Calculated properties

alpha-alane (aluminium hydride), at 10 GPa | DFT-PBEsol | a 4.052 Å | cell length c 11.35 Å | mass density 1.853 g cm⁻³ | average nearest-neighbor distance 1.689 Å | distance from hydrogen to the closest atom in its first coordination shell 1.689 Å | longest H bond length in the first coordination shell 1.689 Å [expt.: AlH3 (R-3c) at ambient pressure: a = 4.449, c = 11.804 Å (powder), density 1.48 g/cm³]
zinc-blende indium monophosphide [F-43m, No. 216] | DFT-PBEsol | a 5.881 Å | mass density 4.760 g cm⁻³ | average nearest-neighbor distance 2.547 Å | distance from indium to the closest atom in its first coordination shell 2.547 Å | longest In bond length in the first coordination shell 2.547 Å [expt.: a = 5.869 Å (zincblende, table headed low temperature), density 4.783 g/cm³ (zincblende)]
InBN2 [P-4m2, No. 115], +1% biaxial strain in the (001) plane | DFT-PBEsol | a 2.945 Å | cell length c 4.611 Å | mass density 6.378 g cm⁻³ | average nearest-neighbor distance 1.783 Å | distance from boron to the closest atom in its first coordination shell 1.674 Å | longest B bond length in the first coordination shell 1.674 Å
rock-salt potassium iodide | DFT-PBEsol | a 7.015 Å | mass density 3.194 g cm⁻³ | average nearest-neighbor distance 3.508 Å | mean nearest-neighbour (NN) distance of potassium for a coordination number of 6 3.508 Å [expt.: a = 7.065 Å (single crystal), density 3.13 g/cm³ (theoretical density)]